Computed values

* rocksalt CsH (space group Fm-3m): revTPSS volume 32.6 A^3/atom; vs observed: volume 32.40 Å³/atom (diffraction)
* galena (PbS), initial space group Pmmn: PET-OMAD-S (machine-learned potential) volume 25.7 A^3/atom; vs observed: volume 25.98 Å³/atom (200 K, diffraction)
* antifluorite Rb2Se (space group Fm-3m): PET-OMAD-S (machine-learned potential) longitudinal sound speed in the polycrystalline material 2.509 km/s, transverse elastic wave velocity in the polycrystal 1.204 km/s, θD from elastic constants 116.1 K
* HfTiC2 (hafnium titanium carbide) (space group P4/mmm): GGA-PBEsol volume 11.2 A^3/atom
* C15 Laves phase BaPd2 (space group Fd-3m): rev-vdW-DF2 calculated VBM–CBM gap 0.00 eV
* Mg3CdTe4 (magnesium cadmium telluride) (space group Cm): PET-OMAD-S (machine-learned potential) Voigt–Reuss–Hill shear modulus 11.66 GPa, Hill-averaged Young's modulus 31.64 GPa, highest Γ-point phonon frequency of the simulation cell 271.9 1/cm, mixing energy relative to CdTe and MgTe in the P63mc structure 2.936 meV atom⁻¹, ν (Hill average) 0.356, longitudinal sound speed in the polycrystalline material 3.484 km/s
* AsIn2N (space group P-4m2): GGA-PBEsol bulk modulus 83 GPa
* rock-salt CaSe (space group Fm-3m), +1.5% uniaxial strain along [001]: GGA-PBEsol hole conductivity effective mass (directional harmonic mean) 0.380 m₀, Voigt–Reuss–Hill shear modulus 33.98 GPa, Hill-averaged Young's modulus 83.06 GPa, elastic strain energy 1.820 meV atom⁻¹, tension-positive uniaxial stress 1.547 GPa
* Ba2SSe (space group P4/mmm): PET-OMAD-S (machine-learned potential) Voigt–Reuss–Hill shear modulus 22.11 GPa, Hill-averaged Young's modulus 55.99 GPa, highest Γ-point phonon frequency of the simulation cell 144.3 1/cm, mixing energy relative to BaS and BaSe in the Fm-3m structure 11.55 meV atom⁻¹, ν (Hill average) 0.266, longitudinal sound speed in the polycrystalline material 3.818 km/s
* AgN2P (space group I-42d): GGA-PBEsol (remark: without LO-TO splitting) highest optical phonon frequency at Γ 1064 1/cm
* AsBa2Mg4Sb3 (space group Cm): GGA-PBEsol average distance from Sb to its 4 nearest neighbors 2.878 Å, average distance from As to its 4 nearest neighbors 2.756 Å
* MgCdTe2 (magnesium cadmium telluride) (space group P-4m2): GGA-PBE effective mass of electrons 0.12 m₀
* α-LiAlO2 (space group R-3m), +0.8% biaxial strain in the (11-20) plane: rigid-ion Morse (force field) volume 8.0 A^3/atom; vs observed: unstrained LiAlO2 (P41212): volume 10.43 Å³/atom (345 K, diffraction)
* Al3N2P (space group P3m1): GGA-PBEsol density of states N(E) averaged over approximately EF ± 0.2 eV 0.125 states/eV per atom, Voigt–Reuss–Hill shear modulus 54.84 GPa, Hill-averaged Young's modulus 144.0 GPa, second-order elastic constant C11 194.4 GPa, second-order elastic constant C12 64.52 GPa, second-order elastic constant C13 92.86 GPa
* Y3PbS4 (yttrium lead sulfide) (space group Pm-3m): LDA volume 21.1 A^3/atom
* AuCu3-type ScIn3 (space group Pm-3m): LDA (remark: doubtful) density of states N(E) averaged over approximately EF ± 0.2 eV 0.503 states/eV per atom, average Fermi velocity 5.748 10⁵ m/s
* Zr (space group Fm-3m): r²SCAN density of states N(E) averaged over approximately EF ± 0.2 eV 1.423 states/eV per atom, average Fermi velocity 4.941 10⁵ m/s, direction-averaged Drude plasma frequency 6.547 eV, (ρλ)_avg over directions 6.170 10⁻¹⁶ Ω m², ΔE vs. HCP 58.10 meV atom⁻¹
* Mg3Sb2 (magnesium antimonide) (space group P-3m1), under 3 GPa pressure: GGA-PBEsol minimum optical phonon frequency ω_min at the Γ point (imaginary modes negative) 81.84 1/cm
* w-BN (space group P6_3mc), under 2.5 GPa pressure: GGA-PBEsol volumetric strain -0.650 %
* NiCu2 (space group Immm): PET-OMAD-S (machine-learned potential) volume 10.9 A^3/atom
* ThCr2Si2-type As2LaPd2: r²SCAN ρ 8.510 g/cm³, average nearest-neighbour interatomic distance 2.689 Å, lattice constant a 4.333 Å, lattice parameter c 10.43 Å, ⟨d⟩ from the As site to its 5 NNs 2.545 Å
* fluorite-type In2Pt: r²SCAN volume 21.9 A^3/atom; vs observed: volume 21.48 Å³/atom (diffraction)
* WMoN (tungsten molybdenum nitride) (space group I-4m2), in the WMoC lattice: GGA-PBEsol average nearest-neighbour interatomic distance 2.093 Å, ⟨d⟩ from the N site to its 6 NNs 2.122 Å
* NaNCO (space group R3m), +0.5% biaxial strain in the (0001) plane: GGA-PBEsol effective mass of electrons 0.65 m₀
* Ruddlesden-Popper O4Sr2Ti: GGA-PBEsol (remark: without LO-TO splitting) highest optical phonon frequency at Γ 557 1/cm; vs observed: highest zone-centre phonon 578 cm⁻¹ (powder, Raman)
* wurtzite GaN (space group P63mc), +0.8% biaxial strain in the (11-20) plane: GGA-PBEsol transverse elastic wave velocity in the polycrystal 4.198 km/s, θD from elastic constants 615.1 K; vs observed: unstrained GaN (P63mc): transverse speed of sound 4.444 km/s (single crystal, average of measured single-crystal elastic constants); unstrained GaN (wurtzite, P63mc): Debye temperature 600 K
* PbZnS2 (lead zinc sulfide) (space group P-4m2): SCAN hole conductivity effective mass (directional harmonic mean) 0.581 m₀
* rock-salt BaS (space group Fm-3m): GGA-PBEsol effective mass of electrons 0.42 m₀
* Sr3CdO4 (strontium cadmium oxide) (space group Pm-3m): GGA-PBEsol volume 15.9 A^3/atom
* zinc-blende CdTe (space group F-43m): GGA-PBEsol Voigt–Reuss–Hill shear modulus 14.04 GPa, Hill-averaged Young's modulus 37.85 GPa, second-order elastic constant C11 52.73 GPa, second-order elastic constant C12 35.74 GPa, second-order elastic constant C44 19.66 GPa; vs observed: shear modulus 14.2 GPa, Young's modulus 36.52 GPa (cubic), C11 53.51 GPa (zincblende, 298 K), C12 36.1 GPa, C44 19.6 GPa (zinc blende)
* LaPd2Ge2 (space group I4/mmm): PET-OMAD-S (machine-learned potential) volume 18.9 A^3/atom
* W (space group Im-3m): GGA-PBEsol volume 15.7 A^3/atom; vs observed: volume 15.85 Å³/atom (298 K, diffraction)